compound & symmetry & system & functional & remark & result & experiment \\
\hline
ReO3-type scandium fluoride & - & small hole polaron & DFT-r2SCAN & - & polaron binding energy 1.77 eV; height of the level above the top of the valence band 4.16 eV; structural distortion energy ΔE$_{dist}$ 2.39 eV; activation energy for hopping 0.16 eV & - \\
SrMn4O8 & C2/m & Mn and Sr on each other's sites, charge: 0 & r2SCAN+U & ends as another defect, in which an exchanged atom lies far from the site that it was given & swap energy ΔE$_{swap}$ for two nearby atoms 3.03 eV & - \\
(011) orthorhombic W$_{2}$CoB$_{2}$ surface & Immm & WB-terminated, with WB beneath & DFT-r2SCAN & - & work function 4.13 eV & - \\
monoclinic Na$_{3}$NdSc$_{2}$Te$_{6}$ & C2/m & Va$_{Nd}$ & r2SCAN+rVV10 with HSE06 band edges & further charges may be stable & N$_{unpaired}$ (excluding 4f, q = +1) 0.00; N$_{unpaired}$ (excluding 4f, q = -2) 1; N$_{unpaired}$ (excluding 4f, q = -3) 0.00 & - \\
La6OsI10 & P-1 & (001) surface, ending in I over I and I, from the bulk band edges & r2SCAN+rVV10 & - & VBM depth below vacuum 4.05 eV & - \\
cubic BAs & F-43m & As on B's site next to Be on B's site & DFT-HSE06 & - & binding energy for As$_{B}$ (q = +2) + Be$_{B}$ (q = -1) -> (As$_{B}$–Be$_{B}$) (q = +1) (isolated defects minus complex) 0.91 eV; binding energy for As$_{B}$ (q = +1) + Be$_{B}$ (q = -1) -> (As$_{B}$–Be$_{B}$) (q = 0) (isolated defects minus complex) 0.52 eV; binding energy for As$_{B}$ (q = 0) + Be$_{B}$ (q = -1) -> (As$_{B}$–Be$_{B}$) (q = -1) (isolated defects minus complex) 0.18 eV & - \\
Sr$_{0.333}$Ca$_{0.667}$Ta$_{2}$O$_{6}$ & Pnma & random substitutional alloy & DFT-HSE06 & - & calculated E$_{g}$^SOC 5.03 eV; calculated E$_{g}$ bowing factor -0.01 eV & - \\
InTe & C2/m & - & r2SCAN+rVV10 & - & energy above the ground-state hull 6 meV per atom; cohesive energy (E$_{coh}$) 3.01 eV per atom; density 5.67 g/cm³; formation energy per atom including spin-orbit coupling -0.429 eV per atom & InTe (I4/mcm): density 6.29 g/cm³ (298 K), formation enthalpy -71.2 kJ/mol (298.15 K, direct synthesis in a calorimetric bomb) \\
(10$\bar{1}$1) hexagonal Hf$_{3}$Al$_{3}$C$_{5}$ surface & P6$_{3}$/mmc & terminated by Al (out of AlC), with C, Al (out of HfAl$_{2}$), C (out of AlC), Al (out of HfAlC), C, Hf, HfC (out of HfAlC), Al (out of AlC), C, HfAl (out of HfAl$_{2}$), C, C (out of AlC), AlC (out of HfAlC) and C beneath & DFT-r2SCAN & - & work function 3.33 eV & - \\
(122) orthorhombic ZnBeTe$_{2}$ surface & Pmn2$_{1}$ & Te-terminated, with Zn$_{2}$Be$_{2}$Te$_{2}$ beneath, from the bulk band edges & r2SCAN+rVV10 & - & EA 3.07 eV & - \\
(110) fluorite-type AuIn$_{2}$ surface & - & AuIn$_{2}$-terminated, with AuIn$_{2}$ beneath & DFT-r2SCAN & - & direction-averaged surface stress (tensile positive) 1.3 N/m & - \\
hexagonal Sr$_{4}$Nb$_{2}$O$_{9}$ & P6$_{3}$/m & W$_{Nb}$ & DFT-HSE06 & - & trap level E$_{t}$ − E$_{v}$ (+/0) 3.99 eV; trap depth E$_{c}$ − E$_{t}$ (+/0) 1.43 eV; trap level E$_{t}$ − E$_{v}$ (0/-) 4.34 eV; trap depth E$_{c}$ − E$_{t}$ (0/-) 1.08 eV & - \\